Formula  Space group  System  lab value  Functional  Remark  Result
WMoSe4  P-6m2  neutral Cu interstitial, 24-atom cell, from the pure elements  -  DFT (PBEsol)  doubtful: it includes the strain energy of another functional's geometry  E_f 1.86 eV
CoFe  -  (11-20) film, about 9 Å thick, with Mo for the outermost Fe  -  DFT (PBE)  doubtful  electronic density of states near the Fermi level (within about 0.2 eV) 1.333 states/eV per atom; spin polarization near E_F -14.98 %; maximum local spin moment 2.218 Bohr magnetons
Y2Al3In3N8  R-3m  -  -  PET-OMAD-S+D3(BJ) (machine-learned potential)  -  G_VRH 108.6 GPa; polycrystalline Young's modulus (Hill) 275.5 GPa; C11 344.8 GPa; C12 151.9 GPa; C13 98.08 GPa; C33 401.4 GPa
Sn2Si3Ge5  Cm  neutral missing Ge atom (site 4 of 5), 30-atom cell  -  DFT-LDA  doubtful  total spin magnetic moment of the cell 0.311 Bohr magnetons; maximum local spin moment 0.107 Bohr magnetons
NbHf2VO8  C222  -  -  DFT (PBEsol)  -  maximum local spin moment 1.737 Bohr magnetons
VRh2Sn  I4/mmm  (100) slab, 6.0 Å film  -  PET-OMat-S (machine-learned potential)  -  specific surface energy 1.74 J m⁻²
TiPt3SSe7  Pm  P substituting for Se (site 2 of 7), 1 in 14  -  PBE+D3(BJ)  -  electronic density of states near the Fermi level (within about 0.4 eV) 0.236 states/eV per atom
RuNi  C2/m  (100) slab, 16.7 Å film  -  DFT-LDA  -  specific surface energy 2.83 J m⁻²
IrCo3GeSi3  R3  neutral missing Ir atom, 32-atom cell, from the pure elements  -  PET-MAD-S 1.6 (machine-learned potential)  -  E_f 1.40 eV
Cu3TaSeS3  R3m  -  -  DFT (PBEsol)  -  enthalpy of formation -0.60 eV atom⁻¹
WMo6C7  P-6m2  -  -  DFT-LDA  -  electronic density of states near the Fermi level (within about 0.4 eV) 0.221 states/eV per atom
thortveitite-type Cd2As2O7  C2/m  (110) slab, 5.5 Å film  -  HSE06@PBE  -  CBM depth below vacuum 5.04 eV
NbWSe4  P-6m2  Cl substituting for Se (next to 3 Nb), 1 in 16  -  PBE+D3(BJ)  -  electronic density of states near the Fermi level (within about 0.4 eV) 0.303 states/eV per atom
body-centered cubic Li  -  substitutional Zr impurity, 1 in 54  -  r2SCAN meta-GGA  doubtful  cell parameter a 3.441 angstrom
Co3Zn2O8  P63mc  neutral missing Co atom, 26-atom cell  -  r2SCANh  -  total spin magnetic moment of the cell 9 Bohr magnetons; maximum local spin moment 0.943 Bohr magnetons
Zr3Se2S4  P-1  2D sheet, 2 layers  -  PBE+D3(BJ)  -  ionization potential (IP) 6.03 eV
CoCu  P2/m  (001) slab, 12.1 Å film  -  r2SCAN meta-GGA  doubtful: it includes the strain energy of another functional's geometry  specific surface energy 1.82 J m⁻²
Ag4SSe  Amm2  neutral Cu interstitial, 24-atom cell, from the pure elements  -  DFT (PBE)  -  E_f 0.92 eV
BN  Cmc21  O at the N position, under +1.6% of biaxial strain in the (11-20) plane, 1 in 16  -  DFT (PBEsol)  -  cell parameter a 2.537 angstrom; b-axis length 4.474 angstrom; c lattice constant 4.273 angstrom; average distance from the dopant site to its 4 nearest neighbors 1.721 angstrom; per-atom volume change ΔV/V_0 0.104 %
Fe2Co2PtNi  P4/mmm  -  -  DFT (PBEsol)  -  electronic density of states near the Fermi level (within about 0.2 eV) 0.908 states/eV per atom; spin polarization near E_F -66.07 %; maximum local spin moment 2.764 Bohr magnetons
MoN  P63/mmc  (10-10) slab, 9.8 Å film  bulk MoN (P63mc): band gap 0 eV (a metal, no gap)  DFT (PBE)  -  calculated band gap 0.00 eV
FeNi2  P2/m  -  -  PET-OMat-S (machine-learned potential)  -  lowest zone-center optical phonon frequency (negative if imaginary) 119.1 cm^-1
LuIn3  Pm-3m  (111) slab, 10.3 Å film  -  DFT-LDA  -  mean nearest-neighbour distance 3.103 angstrom; film thickness (nucleus to nucleus) 8.109 angstrom; smallest interatomic separation 3.060 angstrom
LiNO3  R-3c  -  -  DFT (PBE)  -  volume 10.0 A^3/atom
In2ClBr  Amm2  2D sheet, 1 layer  -  GLLB-SC  -  orientationally averaged effective hole mass (harmonic average) 0.585 m0
In2AlN3  -  (100) slab, about 10 Å thick (on the ordered crystal's own axes)  -  revTPSS  -  ionization potential (IP) 5.14 eV
Ti2NbCN2  Immm  -  -  SevenNet-0 (machine-learned potential)  -  volume 10.3 A^3/atom
wurtzite AlP  -  neutral interstitial O atom, 48-atom cell  undoped AlP (zincblende, F-43m): band gap 2.45 eV (298 K, indirect)  r2SCAN+D3(BJ)-ATM  -  calculated widest gap in the density of states around E_F 2.089 eV; calculated electronic gap between occupied and empty levels 2.089 eV
rutile TiO2  -  Nb at the Ti position, 1 in 8  undoped TiO2 (rutile, P42/mnm): band gap 3.0 eV (direct)  HSE03  doubtful: the moment doesn't fit the electron count, so bands are partly filled on this k-mesh  calculated widest gap in the density of states around E_F 2.951 eV; calculated electronic gap between occupied and empty levels 0.000 eV; total spin magnetic moment of the cell 0.752 Bohr magnetons; maximum local spin moment 0.119 Bohr magnetons
MoSiC2  P-4m2  -  -  DFT (PBEsol)  -  enthalpy of formation 0.41 eV atom⁻¹
Hf4Al2CN  P-3m1  neutral missing Al atom, 32-atom cell  -  DFT (PBE)  -  electronic density of states near the Fermi level (within about 0.4 eV) 0.429 states/eV per atom
W2Mo2S7Te  P3m1  -  -  DFT-LDA  -  calculated widest gap in the density of states around E_F 0.281 eV; calculated electronic gap between occupied and empty levels 0.281 eV